Computed values

According to HSE06, antiperovskite Cr$_{3}$PtN (remark: not the ground state; doubtful) has a N(E) within ~0.2 eV of E$_{F}$ of 0.534 states/eV per atom.
At the r2SCAN+D3(BJ) level, orthorhombic ordered Mg$_{0.75}$Cd$_{0.25}$O in Pmmm (+1.5% strain along the [100] axis, no transverse cell relaxation) shows a frequency of the lowest Γ-point optical mode (negative values denote imaginary frequencies) of 119.6 1/cm, an orientationally averaged electronic relative permittivity ε$_{r}$,∞ of 3.573 and an isotropically averaged refractive index n(λ → ∞) of 1.890.
At the LDA level, trigonal PbMg$_{3}$SeTe$_{3}$ in P3m1 shows a calculated electronic band gap of 1.36 eV.
According to HSE06, orthorhombic ZrV$_{3}$Co$_{2}$ in Fmm2 has an aggregate shear-wave velocity V$_{S}$ of 2.538 km s⁻¹ and an elastic Debye temperature θ$_{D}$ of 357.3 K.
At the HSE06 level, tetragonal MgCdPt$_{2}$In$_{2}$ in P$\bar{4}$m2 ((001) biaxial strain, ε = -1%) shows a calculated electronic band gap of 0.00 eV.
According to PBEsol, monoclinic Ta3WCN3 in Pm (remark: doubtful) has a ρ(300 K) of 21.4 μΩ·cm.
According to PBEsol, Y2Zn3Al in Cm (remark: without LO-TO splitting) has a maximum zone-center phonon frequency (no LO-TO splitting) of 301 1/cm.
According to PBEsol0+SOC, tetragonal PtS (platinum(II) sulfide) in P4$_{2}$/mmc (-1.5% strain along the [100] axis, no transverse cell relaxation) (remark: without LO-TO splitting) has a maximum zone-center phonon frequency (no LO-TO splitting) of 504 1/cm.
At the r2SCAN level, tetragonal SrMgZnAl$_{2}$ in I$\bar{4}$m2 shows a volume of 23.2 Å3/atom.
At the r2SCAN+SOC level, MgAuSn in F-43m (on the lattice of MgCuSn) shows a N(E) within ~0.2 eV of E$_{F}$ of 0.297 states/eV per atom and an average Fermi velocity of 10.44 10⁵ m/s.
At the rVV10 level, Hf2ZrS4Se2 in Cm (remark: without LO-TO splitting) shows a maximum zone-center phonon frequency (no LO-TO splitting) of 300 1/cm.
According to LDA, In2Al5N4As3 in R3m has an enthalpy of formation of -0.77 eV/atom.
According to AM05, hexagonal YScNi$_{4}$Ga$_{2}$ in P$\bar{6}$m2 has a volume of 14.9 Å3/atom.
At the SOGGA level, cubic ordered Al$_{0.25}$In$_{0.75}$Se in Pm$\bar{3}$m shows a volume of 23.1 Å3/atom.
At the r2SCAN level, cubic TaCuCo$_{4}$ in F$\bar{4}$3m shows a D$_{calc}$ of 11.02 g/cm3, an avg. NN distance r$_{NN}$ of 2.472 Å, a length of lattice vector a of 6.615 Å and an average distance from the Cu site to its 16 nearest neighbors of 2.773 Å.
At the HSE06 level, Si7C in P-4m2 (at 10 GPa) shows a calculated electronic band gap of 0.00 eV.
At the PET-OMat-S (machine-learned potential) level, La5Ag in P4/mmm (+2% biaxial strain in the (110) plane) shows a volume of 34.6 Å3/atom.
At the PBEsol level, orthorhombic Cs$_{2}$P$_{2}$SO$_{5}$ in Imm2 ((001) biaxial strain, ε = +1%) shows a strain energy of 0.448 meV per atom and an average of the two in-plane principal stresses (tension taken as positive) of 0.302 GPa.
According to PBEsol, monoclinic RbAgInF$_{6}$ in C2 (remark: without LO-TO splitting) has a maximum zone-center phonon frequency (no LO-TO splitting) of 479 1/cm.
At the r2SCAN level, tetragonal KLiMg$_{2}$As$_{2}$ in P4mm shows an enthalpy of formation of -0.77 eV/atom.
According to LDA, trigonal ScInAlN$_{3}$ in P3m1 (remark: doubtful) has a directionally averaged hole effective mass (harmonic mean) of 0.689 m0.
According to PBEsol, orthorhombic CaMg$_{2}$Se$_{3}$ in Immm has an aggregate shear-wave velocity V$_{S}$ of 2.977 km s⁻¹ and an elastic Debye temperature θ$_{D}$ of 351.6 K.
According to AM05, NbPt2Zn3 in P4/mmm has a volume of 14.5 Å3/atom.
According to r2SCAN, orthorhombic YAlO$_{3}$ (yttrium orthoaluminate) in Imma ([100] axis strained uniaxially by -2%) has a volume of 10.0 Å3/atom. In experiments on unstrained YAlO3 (P63/mmc), the volume is 12.34 Å³/atom (diffraction).